{"compound": "ZrSeS", "space_group": "P-4m2", "system": "on the lattice of TiSeS", "method": "PBEsol", "calculated band gap [eV]": 0.00, "expt.": "ZrSeS (P-3m1): band gap = 1.46 eV (single crystal, n-type, approximate)"}
{"compound": "HfSnPtTe6", "space_group": "P3m1", "system": "at 3 GPa", "method": "HSE06+D3(BJ)", "calculated band gap [eV]": 0.00}
{"compound": "CoPd4In", "space_group": "Cmmm", "method": "PBEsol+DMFT", "calculated band gap [eV]": 0.00}
{"compound": "HfV", "space_group": "Pm-3m", "system": "spins up-up-down-down", "method": "PBEsol", "calculated band gap [eV]": 0.00}
{"compound": "Ca4Ni4Ga", "space_group": "C2/m", "method": "WC", "calculated band gap [eV]": 0.00}
{"compound": "Na2SrMnP2O8", "space_group": "P-3m1", "system": "on the lattice of Na2BaMnP2O8", "method": "HSE06", "calculated band gap [eV]": 5.33}
{"compound": "Al4Se4TeS", "space_group": "Pmm2", "system": "+3% biaxial strain in the (100) plane, other dimensions held", "method": "M05-2X", "calculated band gap [eV]": 5.40}
{"compound": "BeCd5Te6", "space_group": "P3m1", "system": "+2.4% biaxial strain in the (11-20) plane", "method": "PBEsol+D3(BJ)", "calculated band gap [eV]": 0.47}
{"compound": "CuBi2S4", "space_group": "C2/m", "method": "HSE06", "calculated band gap [eV]": 0.00}
{"compound": "Ru4CoIr7", "space_group": "C2", "method": "PBEsol", "calculated band gap [eV]": 0.00}
{"compound": "ordered W0.5Mo0.5Se2", "space_group": "Pm", "method": "r²SCAN+D3(BJ)", "calculated band gap [eV]": 1.04, "expt.": "W0.5Mo0.5Se2 (monolayer, P63/mmc): optical gap = 1.57 eV (monolayer, 300 K, photoluminescence)"}
{"compound": "Sr2Ge3Se8", "space_group": "C2/m", "method": "HSE06", "calculated band gap [eV]": 0.52}
{"compound": "ordered In0.5Ga2.5BP4", "space_group": "R3m", "system": "+1.6% uniaxial strain along [0001]", "method": "HSE06", "calculated band gap [eV]": 0.83}
{"compound": "Rb2CdTiO4", "space_group": "I-4", "method": "DD-r²SCANH", "calculated band gap [eV]": 6.12}
{"compound": "K2LiScBr6", "space_group": "P4/mcc", "method": "PBEsol", "calculated band gap [eV]": 2.60}
{"compound": "AsCl5", "space_group": "C2/m", "system": "at 2 GPa", "method": "GW (G0W0@r²SCAN)", "calculated band gap [eV]": 3.04}
{"compound": "Eu3SnZnTe5", "space_group": "R3m", "system": "-1.5% biaxial strain in the (0001) plane", "method": "PBEsol", "calculated band gap [eV]": 0.00}
{"compound": "BaLaTi2N5", "space_group": "P4/mmm", "system": "+1.5% uniaxial strain along [001]", "method": "BEEF-vdW", "calculated band gap [eV]": 0.00}
{"compound": "AuAg", "space_group": "I41/amd", "system": "started as I41/amd", "method": "HSE03", "calculated band gap [eV]": 0.00}
{"compound": "L1₂-ordered Pt3Ag", "system": "+2.25% uniaxial strain along [111], other dimensions held", "method": "LDA", "calculated band gap [eV]": 0.00}
{"compound": "ordered MoSSe0.5Te0.5", "space_group": "P3m1", "system": "-3% biaxial strain in the (0001) plane", "method": "LDA (VWN)", "calculated band gap [eV]": 0.62}
{"compound": "HfNbLiCuSn4", "space_group": "Pmm2", "method": "PBEsol", "calculated band gap [eV]": 0.00}
{"compound": "SrTiB4", "space_group": "P6/mmm", "method": "HSE06", "calculated band gap [eV]": 0.00}
{"compound": "MoO3-II", "space_group": "P21/m", "system": "+1.5% uniaxial strain along [100]", "method": "MVS", "calculated band gap [eV]": 2.66, "expt.": "unstrained MoO3 (Pnma): band gap = 2.9 eV (direct)"}